Calculated properties

hcp Ni(10-11) in #194, 7.5 Å film | TASK | mean density of states in a window of roughly ±0.2 eV centred on EF 1.695 states/eV per atom | spin polarization near the Fermi level -85.07 % | maximum atom-resolved spin moment 0.847 Bohr magnetons
Y₃Sb₂Se in #164, Se-site I (I_Se), 1 in 4 | LDA | mean density of states in a window of roughly ±0.4 eV centred on EF 0.374 states/eV per atom
Al₂Ga₃InSb₆ in #5, neutral Al antisite on the Ga site (Al_Ga) (site 2 of 3), 36-atom cell, from the pure elements | PBEsol | formation energy E_f -0.02 eV
Sr3Nb4O12 in Im-3 | HSE06 | mean density of states in a window of roughly ±0.4 eV centred on EF 0.147 states/eV per atom
PdPt₂Si₄(11-20) in #166, 9.6 Å film | GAM | work function 4.66 eV
Ni₆Sc₂B(111) in #225, 13.0 Å film | LDA | work function 4.59 eV
Ag₄Pd₄Ca₃Sr in #25 | PBEsol | mean density of states in a window of roughly ±0.4 eV centred on EF 0.344 states/eV per atom | G_VRH 35.02 GPa | E_Hill 92.34 GPa | maximum zone-centre phonon frequency ω_max of the modelled cell 230.8 1/cm | E_mix (ref. CaPdAg and SrPdAg, both Imma) 1.624 meV atom⁻¹ | Poisson's ratio from the Hill-averaged bulk and shear moduli 0.319
SnTiS₃Se in #44 | r²SCAN+SOC | mean density of states in a window of roughly ±0.4 eV centred on EF 0.146 states/eV per atom
IrPTe(010) in #31, 9.8 Å film | r2SCAN | work function 4.89 eV
Ga₄PdPt₃Y₂ in #115, neutral Y vacancy (V_Y), 30-atom cell | vdW-DF2 | mean density of states in a window of roughly ±0.4 eV centred on EF 0.569 states/eV per atom
YCaO₂Cl(010) in #12, 3.9 Å film | r²SCAN+D3(BJ)-ATM | ionisation energy 5.74 eV
TaWSi in Pnma | HSE06 | mean density of states in a window of roughly ±0.4 eV centred on EF 0.482 states/eV per atom
MoTiC₂(10-10) in #166, 4.4 Å film | N12-SX | mean density of states in a window of roughly ±0.2 eV centred on EF 0.241 states/eV per atom
ZnPt₆La₂, (0001)-oriented film, about 12 Å thick (on the ordered crystal's own axes), with Ni for the outermost Pt | vdW-DF-cx | mean density of states in a window of roughly ±0.2 eV centred on EF 0.389 states/eV per atom
PtTi₂Cu₈ in #12 | optPBE-vdW | mean density of states in a window of roughly ±0.4 eV centred on EF 0.645 states/eV per atom | spin polarization near the Fermi level 3.68 % | maximum atom-resolved spin moment 0.301 Bohr magnetons
AlAuS₂ in #166 | HSE06 | theoretical electronic band gap 2.48 eV
Sn₂Se₃Te in #6, 2D sheet, 1 layer | mBEEF (remark: doubtful: it includes the strain energy of another functional's geometry) | enthalpy of formation -0.23 eV/atom
Zn₃Hg₂S₄Se(010) in #8, 5.9 Å film | BEEF-vdW | theoretical electronic band gap 1.61 eV
post-perovskite MgSiO₃(110), 10.3 Å film | PBEsol+D3(BJ) (remark: doubtful: it includes the strain energy of another functional's geometry) | surface energy 2.37 J m-2
Ir₃Nb₂Mg(110) in #123, 8.3 Å film | LDA (remark: doubtful: it includes the strain energy of another functional's geometry) | surface energy 2.87 J m-2
PtTe2 in C2/m, Ga substituting for Pt, 1 in 12 | rVV10 | mean density of states in a window of roughly ±0.4 eV centred on EF 0.342 states/eV per atom
Sr2LaMn2O7 in I4/mmm | r2SCAN | mean density of states in a window of roughly ±0.4 eV centred on EF 0.081 states/eV per atom | spin polarization near the Fermi level 99.07 % | maximum atom-resolved spin moment 3.080 Bohr magnetons [measured: ordered moment = 2.63 μB (bilayer Ruddlesden-Popper, tetragonal, type-A AFM, for Mn, 20 K, single crystal neutron diffraction)]
V₃TiC₂P₂ in #156, P-site As (As_P) (next to 3 Ti and 3 V), 1 in 8 | MACE-MPA-0 (machine-learned potential) | substitutional energy 0.52 eV
double perovskite La₂MgGeO₆, Mg-site Ag (Ag_Mg), 1 in 4 | PBEsol+SOC | net magnetic moment of the simulation cell (spin only) 0.984 Bohr magnetons | maximum atom-resolved spin moment 0.409 Bohr magnetons | maximum absolute local orbital moment 0.079 Bohr magnetons
Cr₃Ca₂O₈(110) in #12, 15.3 Å film | HSE06 (remark: doubtful: the cells may be in different spin or electronic states, so their differences needn't come from the stated change) | maximum atom-resolved spin moment 2.368 Bohr magnetons
HfBaF₆ in #67 | G0W0+BSE | binding energy of the lowest zero-momentum exciton 2.288 eV | energy of the lowest optically active exciton 9.248 eV | n(589 nm) with excitonic effects 1.555
Ag₄Sr(100) in #139, 6.4 Å film | HSE06 (remark: doubtful: it includes the strain energy of another functional's geometry) | surface energy 0.67 J m-2
Ag4Cu in Cmcm, (001) surface, 8.0 Å film | HSE06 | theoretical electronic band gap 0.00 eV
Hg₆SeTe₅ in #3, neutral Te vacancy (V_Te) (site 1 of 3), 24-atom cell | r²SCAN0 | theoretical largest energy gap near the Fermi level 2.291 eV | theoretical HOMO-LUMO gap 2.291 eV
In₂ScN₃(010) in #71, 7.0 Å film | r2SCAN | ionisation energy 4.24 eV
K2NaSbO4 in I-4, neutral Sb vacancy, 32-atom cell | HSE06 (remark: doubtful) | theoretical largest energy gap near the Fermi level 1.707 eV
ZnMn₄Ta in #216 | BLYP | mean density of states in a window of roughly ±0.4 eV centred on EF 1.207 states/eV per atom | spin polarization near the Fermi level 22.32 %